Computed values

Measurements on bulk SrZn2N2 (P-3m1) find a band gap of 1.6 eV (powder). We ran GGA-PBEsol on the (110) surface of SrZn2N2 (space group P2/m) (5.1 Å film) and found that its calculated band gap is 0.00 eV. We ran HSE06@PBE on Si2CN4 (space group Aea2) and found that its calculated band gap is 5.75 eV. In the lab, MoSSe (P3m1) shows an optical gap of 1.68 eV (film, 1 layer, photoluminescence). When a sheet of bulk Janus 3R-MoSSe (number of layers: 3) is calculated with HSE06, the calculated band gap is 0.87 eV. We ran HSE06@PBE on AlGa4PAs4 (space group Cm) and found that its calculated band gap is 1.81 eV. When ordered MgS0.8Se0.2 (space group R3m) is calculated with HSE06, the calculated band gap is 3.76 eV. We ran HSE06@PBE on Al3AsN2 (space group Cmc21) and found that its calculated band gap is 2.71 eV. When a sheet of HfZrO4 is calculated with HSE06, the calculated band gap is 6.22 eV. When NiCu2 (space group Immm) is calculated with vdW-DF-cx, the calculated band gap is 0.00 eV. We ran HSE06@PBE on a sheet of ordered Sn0.5Ge0.5Se (space group P21/m) (number of layers: 2) and found that its calculated band gap is 1.08 eV. When ferruccite (sodium fluoborate) (space group Cmcm) is calculated with HSE06@PBE, the calculated band gap is 10.58 eV. As measured, bulk TiH2 (Fm-3m) has a band gap of 0 eV (metallic, no gap). When a (111)-oriented delta-titanium dihydride surface (film 5.1 angstroms in thickness) is calculated with PW91, the calculated band gap is 0.00 eV. As measured, SnSeS (alloy, P-3m1) has a band gap of 1.59 eV (nanostructure, diffuse reflectance). We ran LDA on the (110) surface of SnSeS (space group Imma) (8.0 Å film) and found that its calculated band gap is 0.58 eV.